Simulation summary

HSE06+BSE predicts that C5N4 (R3c) (at a pressure of 3 GPa) has a binding energy of the lowest direct exciton of 2.030 eV, an energy of the lowest bright exciton of 5.859 eV and a refractive index at 589 nm with excitons of 1.759.
GGA-PBEsol gives PdPtFeMn (Imm2) a formation energy of -0.10 eV/atom.
GGA-PBEsol predicts that MoNbN2 (R-3m) (at a pressure of 12 GPa) has a density of states within about 0.2 eV of the Fermi level of 0.608 states/eV per atom and a mean Fermi velocity of 5.773 10⁵ m/s.
PET-OMat-S (machine-learned potential) gives MoVSi (Pnma) a lowest optical phonon at the zone centre (negative if imaginary) of 112.5 cm⁻¹.
r2SCAN+D3(BJ) predicts that PdSe2Br6 (P-1) has a volume of 30.7 Å³/atom.
r²SCAN predicts that NiPtHf2Ge2 (R3m) has a formation energy of -0.93 eV/atom.
HSEsol gives AlNi12As3 (P4/mmm) a density of states within about 0.4 eV of the Fermi level of 0.399 states/eV per atom.
r²SCAN gives RuCr2 (Fd-3m) a volume of 12.0 Å³/atom.
r²SCAN gives GaAg5Mn2 (Pbam) (remark: not the ground state) a net magnetic moment of 1.05 μB/atom.
HSE predicts that ilmenite-type ZnSiO3 (R-3) (+2.4% uniaxial strain along [0001]) has a calculated band gap of 5.62 eV.
CHGNet 0.3.0 (machine-learned potential) gives Pd2NpSi2 (I4/mmm) (ε_biax = +3.6% in the (110) plane, all other strains zero) (remark: not the ground state) an energy relative to the unstrained cell of 33.94 meV/atom and a mean in-plane stress, positive in tension of 8.550 GPa.
HSE12s predicts that Pt2Te3 (R-3m) has a density of states within about 0.2 eV of the Fermi level of 0.206 states/eV per atom.
GGA-PBEsol gives ordered Mg0.75Cd0.25F2 (Cmmm) (biaxial ε_∥ = +3%, (100) plane) a lowest optical phonon at the zone centre (negative if imaginary) of 83.10 cm⁻¹, a mean electronic relative permittivity of 2.159 and a long-wavelength refractive index (mean over directions) of 1.469.
PET-OMat-S (machine-learned potential) gives ordered Rb0.5Na0.5PbSb (P3m1) a formation energy of -0.24 eV/atom.
TM predicts that AuNi5 (C2/m) (at 16 GPa) has a calculated band gap of 0.00 eV.
TPSS predicts that AlYN2 (C2/m) has a calculated band gap of 1.09 eV.
HISS predicts that TiRu4Nb3 (I4/mmm) has a bulk modulus of 268 GPa.
PET-MAD-S 1.6 (machine-learned potential) predicts that AuKSe (Cmcm) has a volume of 30.4 Å³/atom. In the lab, AuKSe (Cmcm) shows a volume of 29.27 Å³/atom (diffraction).
GGA-PBEsol gives CoRh5 (P-3m1) (ε_biax = +1% in the (0001) plane, all other strains zero) (remark: doubtful) a magnetocrystalline anisotropy (positive for an easy axis) of 0.022 meV/atom.
r²SCAN gives MgGeAs2 (I-42d) a density of 4.156 g/cm³, a mean distance to the nearest neighbour of 2.482 Å, a lattice constant a of 5.959 Å, a lattice constant c of 11.11 Å and a mean distance from the Mg site to its 4 nearest neighbours of 2.613 Å.
HSE06+BSE predicts that antimony(III) fluoride (P63/mmc) has a binding energy of the lowest direct exciton of 0.619 eV, an energy of the lowest bright exciton of 5.052 eV, an onset of strong absorption (10 per μm) of 4.811 eV, a reflectance at 589 nm of 14.62 % and a refractive index at 589 nm of 2.238. When SbF3 (Ama2) is measured, the refractive index is 1.574 (at 589 nm, least principal value).
rVV10 gives SnCuPtSc (F-43m) a density of states within about 0.2 eV of the Fermi level of 0.373 states/eV per atom and a mean Fermi velocity of 5.228 10⁵ m/s.
r²SCAN predicts that AlPt3 (Pmmn) has a density of states within about 0.2 eV of the Fermi level of 0.801 states/eV per atom.
BEEF-vdW gives NiSiP2 (P-4m2) (C222 order) a density of states within about 0.4 eV of the Fermi level of 0.414 states/eV per atom.
DFT-LDA predicts that Co2ScC (P6222) (+2.4% uniaxial deformation along [1-100]) has a density of states within about 0.4 eV of the Fermi level of 0.898 states/eV per atom.
EAM (force field) predicts that CoNi5Cu4 (P4/mmm) (-1.6% uniaxial strain along [100]) has a volume of 11.2 Å³/atom.
HSE predicts that AuCuRb2Cl2Br4 (I4/mmm) (at a pressure of 0.5 GPa) has a volume of 30.7 Å³/atom.
PET-MAD-S 1.6 (machine-learned potential) predicts that Al3B2As4Sb (Cm) has a shear modulus (Hill average) of 56.06 GPa, a Young's modulus (Hill average) of 136.4 GPa, a Poisson's ratio (Hill average) of 0.217, a Vickers hardness (empirical estimate) of 8.465 GPa, a longitudinal speed of sound in a polycrystal of 5.965 km/s and a transverse speed of sound in a polycrystal of 3.587 km/s.
PBEsol+D3(BJ) predicts that ordered Cd0.2Zn0.8S0.4Se0.6 (I-4m2) has a shear modulus (Hill average) of 26.17 GPa, a Young's modulus (Hill average) of 70.19 GPa, an elastic constant C11 of 112.6 GPa, an elastic constant C12 of 41.05 GPa and an elastic constant C13 of 63.95 GPa.
HSE predicts that RuTa2C (P63/mmc) (at a pressure of 15 GPa) has a calculated band gap of 0.00 eV.
HSE gives Co3CrSb4 (P-3m1) (two-up, one-down spin sequence) a calculated band gap of 0.00 eV.
r²SCAN gives caesium silver bismuth chloride double perovskite (Fm-3m) (biaxial ε_∥ = -1.5%, (001) plane) a volume of 31.0 Å³/atom. Experimentally, unstrained Cs2AgBiCl6 (Fm-3m) has a volume of 31.43 Å³/atom (293 K, diffraction).